Simulation summary

[LDA] ScGaN2 (space group R-3m, #166): calculated smallest direct gap = 2.877 eV
[r2SCAN] MgMoN2 (space group P6_3/mmc, #194), under 8 GPa pressure: calculated smallest direct gap = 1.822 eV
[HSE06@PBE] KTaO3 (space group Pm-3m), at 5 GPa: calculated smallest direct gap = 4.583 eV; vs lab value: KTaO3 (Pm-3m) at ambient pressure: smallest direct gap 4.15 eV (295 K, spectroscopic ellipsometry)
[GW (G0W0 from PBEsol)] B2PSb (space group P-4m2), at 8 GPa: calculated smallest direct gap = 1.144 eV
[GLLB-SC] 3R-copper aluminum dioxide, under 4 GPa pressure: calculated smallest direct gap = 4.490 eV
[PBE0@PBE] MgZnSSe (space group P3m1): calculated smallest direct gap = 3.475 eV
[r2SCAN] wurtzite aluminium nitride, uniaxially strained by +2.4% along [1-100], zero transverse strain: calculated smallest direct gap = 4.652 eV; vs lab value: unstrained AlN (adamantine, P63mc): band gap 6.2 eV (300 K)
[mBJ] Ca2ZnN2 (space group I4/mmm, #139): calculated smallest direct gap = 1.901 eV; vs lab value: smallest direct gap 1.9 eV (crystalline Ca2ZnN2, powder)
[PBE] B3 beryllium selenide, uniaxial strain ∥ [110]: +2.4%: calculated smallest direct gap = 4.017 eV; vs lab value: unstrained BeSe (zincblende, F-43m): smallest direct gap 5.5 eV (direct gap at zone centre)
[PBE0] CdZn2Se2Te (space group P3m1): calculated smallest direct gap = 2.238 eV
[GW (G0W0 from PBEsol)] dilithium oxide (Li2O) (space group Fm-3m, #225), (111) in-plane biaxial strain of -1.2%: calculated smallest direct gap = 7.999 eV
[HSE06@PBE] YBi2O4Cl (space group P4/mmm): calculated smallest direct gap = 2.750 eV
[HSE06@PBE] sphalerite zinc monoselenide, (001) in-plane biaxial strain of +0.8%: calculated smallest direct gap = 2.295 eV; vs lab value: unstrained ZnSe (F-43m): band gap 2.71 eV (direct)
[LDA] KYO2 (space group R-3m, #166), fixed KLaO2 cell: calculated smallest direct gap = 3.378 eV
[mBJ] zinc-blende gallium(III) antimonide: calculated smallest direct gap = 0.892 eV; vs lab value: band gap 0.73 eV (zinc blende, 300 K, direct)
[GW (G0W0 from PBE)] rock-salt strontium monosulfide, (001) in-plane biaxial strain of +0.75%: calculated smallest direct gap = 4.422 eV; vs lab value: unstrained SrS (NaCl structure, Fm-3m): smallest direct gap 4.83 eV (2 K, at X)